## A15 V3Pb
LDA (VWN) results
D(E) averaged from about 0.2 eV below to about 0.2 eV above EF: 1.403 states/eV per atom

## ordered WSe0.5Te1.5 [#156], -2.4% biaxial strain in the (0001) plane
HSE06@PBE results
calculated minimum direct band gap: 1.470 eV

## ordered Ta0.6Nb0.4C [#12], -1.2% biaxial strain in the (001) plane
PET-OMat-S (machine-learned potential) results
E_strained − E_unstrained: 6.420 meV per atom
mean in-plane stress (negative in compression): -7.608 GPa

## V3CuP4O16 [#6]
PBE+U results
formation enthalpy: -2.50 eV per atom

## ordered Ba0.5Sr0.5HfO3 [#123], +2.4% shear strain between [110] and [001]
rev-vdW-DF2 results
calculated energy gap: 3.55 eV

## pyrite-type SnO2 [#205]
DFT (PBE) results
volume: 11.5 Å^3/atom
observed: SnO2 (P42/mnm): volume 11.92 Å³/atom (diffraction)

## RuNi3CuAl5 [P4mm], +2.4% shear strain between [100] and [001]
DFT (PBEsol) results
D(E) averaged from about 0.2 eV below to about 0.2 eV above EF: 0.328 states/eV per atom
E_strained − E_unstrained: 2.392 meV per atom
shear stress: 2.663 GPa

## CoFe [#187]
MEAM (force field) results
wavenumber of the lowest-lying optical phonon at the Brillouin zone centre (negative if imaginary): 149.7 1/cm

## In2Si2O7 [C2/m], -1.2% uniaxial strain along [100]
HSE06@PBE results
calculated energy gap: 4.70 eV

## ordered HgSe0.4Te0.6 [#160], +2% biaxial strain in the (001) plane
DFT (PBEsol) results
volume: 33.9 Å^3/atom

## ordered Ge0.125Sn0.875 [#215], +1.6% uniaxial strain along [110], other dimensions held
SCAN results
D(E) averaged from about 0.2 eV below to about 0.2 eV above EF: 0.085 states/eV per atom
E_strained − E_unstrained: 1.935 meV per atom
σ (uniaxial, tension positive): 1.186 GPa

## LuNbO4 [P21]
PBE0@PBE results
calculated minimum direct band gap: 5.779 eV